[MACE-MPA-0 (machine-learned potential)] Ti3Ru2Fe (P4/mmm), at 6 GPa: cell volume per atom = 14 A^3/atom
[GFN1-xTB (tight binding)] Al1 As1 Ga1 P1 (Pmm2, No. 25): cell volume per atom = 22 A^3/atom
[rVV10] Br1 Cl1 F1 Ge1 H3 (Pnma, No. 62): cell volume per atom = 19 A^3/atom
[r²SCAN+D3(BJ)] Ga5 In3 S3 Se5 (P3m1, No. 156): cell volume per atom = 25 A^3/atom
[DFT (PBEsol)] Ag1 Eu2 Pd2 (C2/c, No. 15): cell volume per atom = 22 A^3/atom
[DFT (r2SCAN)] Al3 Co2 (P-3m1, No. 164): cell volume per atom = 13 A^3/atom
[rVV10] CH4N2Se (Pmc2_1, No. 26): cell volume per atom = 12 A^3/atom
[MACE-MPA-0 (machine-learned potential)] Co1 Mo1 Ru6 (Cmm2, No. 35), under uniaxial strain of +0.8% in the [010] direction: cell volume per atom = 14 A^3/atom
[DFT (PBEsol)] Ag1 Au1 Cu5 In5 (Cm, No. 8): cell volume per atom = 18 A^3/atom
[SevenNet-0 (machine-learned potential)] MgHg4Se2Te3 (C2/m): cell volume per atom = 27 A^3/atom
[rigid-ion Morse (force field)] Ge1 Mg2 O6 Si1 (Cc, No. 9) (remark: doubtful: this method may have relaxed the cell to another structure than the given one): cell volume per atom = 12 A^3/atom
[DFT (LDA)] In6 K1 (Pm-3m, No. 221): cell volume per atom = 44 A^3/atom
[DFT (PBEsol)] B4 Bi1 P2 Sb1 (P3m1, No. 156): cell volume per atom = 15 A^3/atom
[DFT (PBEsol)] pyrite iridium oxide: cell volume per atom = 10 A^3/atom [expt.: IrO2 (P42/mnm): volume 10.68 Å³/atom (diffraction)]
[SevenNet-l3i5 (machine-learned potential)] KVS2O8 (C2/m): cell volume per atom = 15 A^3/atom
[DFT (PBEsol)] Ag1 Li1 Pb2 S3 (Cm, No. 8): cell volume per atom = 23 A^3/atom
[DFT (r2SCAN)] Hf1 O4 V1 (C2/m, No. 12), under biaxial strain of +0.8% in the (001) plane: cell volume per atom = 13 A^3/atom
[GFN1-xTB (tight binding)] B6 Ga1 N8 Sc1 (Pmm2, No. 25), pressure: 1 GPa (remark: doubtful: it relaxed to a cell whose proportions differ from the given one's by over 8%): cell volume per atom = 8 A^3/atom
[rev-vdW-DF2] Po3AsP (P2/c): cell volume per atom = 30 A^3/atom
[rVV10] C30H12O4 (P-1, No. 2), pressure: 4 GPa: cell volume per atom = 8 A^3/atom [expt.: C30H12O4 (P-1) at ambient pressure: volume 9.88 Å³/atom (298 K, diffraction)]
[PET-MAD-S 1.6 (machine-learned potential)] As2 Hf3 Sb2 Zr1 (P-3m1, No. 164), P-3m1-type order, 20% pairs of dissimilar atoms: cell volume per atom = 22 A^3/atom
[DFT (r2SCAN)] In3 La1 Mg1 Pt1 (Pmma, No. 51), under biaxial strain of -4.5% in the (001) plane: cell volume per atom = 22 A^3/atom
[DFT (PBEsol)] LaTaN2O (Fmmm), started as Fmmm: cell volume per atom = 13 A^3/atom
[DFT (r2SCAN)] Cu4 Fr3 Rb1 (Pmmm, No. 47), under biaxial strain of +1% in the (001) plane: cell volume per atom = 41 A^3/atom